Computed values

With GGA-PBE, we obtain for theta-Ni2Si (P6_3/mmc) (under 10 GPa pressure) a volume of 10.5 Å³ per atom. As measured, Ni2Si (P63/mmc) at ambient pressure has a volume of 10.22 Å³/atom (diffraction). Calculations on BiSbS2 (P3m1) (+3.6% biaxial strain in the (0001) plane) with r2SCAN+D4 yield a calculated band gap of 0.00 eV. With PBEsol+U, we obtain for TaVO5 (Pmn2_1) (remark: doubtful) a mean electron effective mass of 1.26 electron masses. Calculations on ordered HgSe0.5Te0.5 (P3m1) with GGA-PBE (remark: doubtful) yield a shear modulus (Hill average) of 11.64 GPa, a Young's modulus (Hill average) of 31.61 GPa, an elastic constant C11 of 52.57 GPa, an elastic constant C12 of 33.42 GPa, an elastic constant C13 of 24.05 GPa and an elastic constant C33 of 66.04 GPa. Calculations on B2 TiAl (Pm-3m) with AM05 yield a density of states within about 0.2 eV of the Fermi level of 1.163 states/eV per atom, a mean Fermi velocity of 2.631 10⁵ m/s and an energy relative to the P-6m2 structure of -21.39 meV/atom. With DFT-LDA, we obtain for Sc2Ge2Te5 (P3m1) a density of states within about 0.4 eV of the Fermi level of 0.208 states/eV per atom. With GGA-PBE, we obtain for CsCl-type LiAg (Pm-3m) a density of states within about 0.2 eV of the Fermi level of 0.291 states/eV per atom. Calculations on δ′-NbN (P6_3/mmc) (-3% equibiaxial strain in (11-20), other strain components zero) with r²SCAN yield a calculated band gap of 0.00 eV. Experiment gives unstrained NbN (phase not stated) a band gap of 0 eV (a metal, no gap). Calculations on FeSi-type RuSi (P213) with r²SCAN (remark: without LO-TO splitting) yield a highest zone-center phonon frequency of 446 cm⁻¹. With GGA-PBEsol, we obtain for Nb2O5 (Cmmm) (remark: doubtful: it includes the strain energy of another functional's geometry) a formation energy of -2.71 eV per atom. As measured, Nb2O5 (high-temperature form, P2/m) has a formation enthalpy of -454 kcal/mol (298 K). Calculations on Cd3Hg2Zn2Te7 (R3m) (biaxially strained by +2.25% in the (0001) plane) with CHGNet 0.3.0 (machine-learned potential) yield an energy relative to the unstrained cell of 1.652 meV/atom and a mean in-plane stress, positive in tension of 0.397 GPa. With GGA-PBE, we obtain for Ag11CuSn4 (Pm) (-3% biaxial strain in the (001) plane) (remark: doubtful: the k-mesh, or the interpolation on it, may be too coarse) a density of states within about 0.4 eV of the Fermi level of 0.257 states/eV per atom. With SevenNet-0+D3(BJ) (machine-learned potential), we obtain for ordered AlTe0.25Se0.25S0.5 (R3m) a bulk modulus of 24 GPa. Calculations on Pd3Ag3Sn2 (R-3m) (cell parameters taken from Pd3Cu3Sn2) with GGA-PBE yield a density of states within about 0.2 eV of the Fermi level of 0.305 states/eV per atom. With GGA-PBEsol, we obtain for SnZnO2 (R3m) a lowest optical phonon at the zone centre (negative if imaginary) of 51.12 cm⁻¹. With GFN1-xTB (tight binding), we obtain for 2H-SiC (P63mc) (started as wurtzite) a volume of 11.3 Å³ per atom. Experimentally, SiC (P63mc) has a volume of 10.34 Å³/atom (diffraction). Calculations on Li2TaNbO6 (R-3) with SevenNet-l3i5 (machine-learned potential) yield a volume of 11.0 Å³ per atom. Calculations on ScInAl2O6 (P-3m1) (under 9 GPa pressure) with GGA-PBEsol yield a lowest optical phonon at the zone centre (negative if imaginary) of 114.5 cm⁻¹ and a mean electronic relative permittivity of 3.970. With PBE+D3(BJ), we obtain for PtS2 (P-3m1) an elastic constant C44 of 49.07 GPa and a Poisson's ratio (Hill average) of 0.183. Calculations on rocksalt AgCl (Fm-3m) (biaxially strained by +2.4% in the (111) plane) with GGA-PBEsol yield a lattice constant a of 5.459 Å, a density of 5.868 g/cm³, a mean distance to the nearest neighbour of 2.730 Å, a shortest distance from Ag to its first shell of neighbours of 2.730 Å, a longest distance from Ag to its first shell of neighbours of 2.730 Å and a strain normal to the (111) plane of -4.153 %. Experiment gives unstrained AgCl (Fm-3m) a density of 5.569 g/cm³ (295 K). Experiment gives unstrained AgCl (sodium chloride structure, Fm-3m) a = 5.547 Å. With rev-vdW-DF2, we obtain for rocksalt SnTe a bulk modulus of 40 GPa. Measurements on it find a bulk modulus of 37.8 GPa (isotropic average of measured elastic constants). With GGA-PBEsol, we obtain for K2SbNbO6 (Fm-3m) a longitudinal speed of sound in a polycrystal of 8.134 km/s, a transverse speed of sound in a polycrystal of 4.839 km/s and an elastic Debye temperature of 685.5 K. With GGA-PBEsol, we obtain for TaTiSiGe (Pmm2) a volume of 15.4 Å³ per atom. Calculations on Y2ScAlO6 (P-6m2) (under 1.5 GPa pressure) with GGA-PBEsol yield a static dielectric constant of 18.2.